Simulation summary

Compound  Symmetry  Case  Functional  Remark  Cell volume per atom [A^3/atom]  experimental value
MnZn3S2Te2  R-3m  -  PBEsol  -  19.3  -
GaAl3P2As2  Amm2  -  SevenNet-l3i5 (machine-learned potential)  -  22.0  -
C2H8Cl2N4Te2Zn  P-1  -  MACE-MPA-0+D3(BJ) (machine-learned potential)  -  15.5  -
B3Al4As6Sb  Imm2  -  PBEsol  -  19.4  -
Zr3Ta3In2  I4mm  -  MACE-MPA-0 (machine-learned potential)  -  20.7  -
HfTiIr6  Fm-3m  -  r2SCAN  -  14.9  -
Cd2SnO3  P-3m1  -  optPBE-vdW  -  14.8  -
FePd2Pt5  I4/mmm  at 1.5 GPa  EAM (force field)  -  14.3  -
MgHg2Zn3Te6  Pmm2  at 3 GPa  PBEsol+D3  -  29.1  -
HfTiV2Ge2  I4mm  -  PBEsol  -  15.4  -
bcc Pb  -  +1% uniaxial strain along [001]  MEAM (force field)  -  27.7  unstrained Pb (Fm-3m): volume 30.33 Å³/atom (diffraction)
WMoAuAl5  Pmm2  -  WC  -  15.1  -
Rb2AgYF6  Fm-3m  -  SCAN+rVV10  -  18.4  -
Ag4CoAl5  P4/mmm  -  r2SCAN  -  15.3  -
La3YIn4  P4/mmm  +1.5% uniaxial strain along [100]  PBEsol  -  28.5  -
Al3Mo2Cu  P4/mmm  -  PBEsol  -  14.7  -
TiCu2Ga  Fm-3m  -  PET-OMat-S (machine-learned potential)  -  13.6  -
thortveitite (Sc2Si2O7)  C2/m  -  SevenNet-l3i5 (machine-learned potential)  -  11.8  volume 11.47 Å³/atom (diffraction)
Cu2Ni2TeO6  C2/m  -  HSE06  -  11.3  -
CdMnSn  P4/nmm  -  r2SCAN  not the ground state  21.6  -
Ca2Rh3P  R-3m  -  PET-OMat-S (machine-learned potential)  -  17.1  -
Sn3Si2  R-3m  -1% biaxial strain in the (0001) plane  PBEsol  -  28.0  -
Mn3Zn11  Immm  -1% biaxial strain in the (001) plane  r2SCAN  doubtful  14.4  -
V2FeIr3  Cmmm  -  PBEsol  -  13.0  -
Ga4Si2TeSe  I-4  at 4 GPa  PBEsol  -  23.2  -
IrCoRhAl4  Amm2  +1% biaxial strain in the (001) plane  HSE06  -  14.2  -
Al3BP4  Amm2  -  r2SCAN  -  18.2  -
SrSe4  C2/c  -  PBEsol  -  25.4  -
MoAg  Pmma  -  EAM (force field)  -  17.4  -
NiGaSe2  P-4m2  at 6 GPa  r2SCAN  -  19.5  -
FeAl  Pm-3m  +1.6% biaxial strain in the (111) plane  EAM (force field)  -  13.8  unstrained FeAl (Pm-3m): volume 12.32 Å³/atom (diffraction)
MgZnSe2  P-6m2  -  LDA  -  22.8  -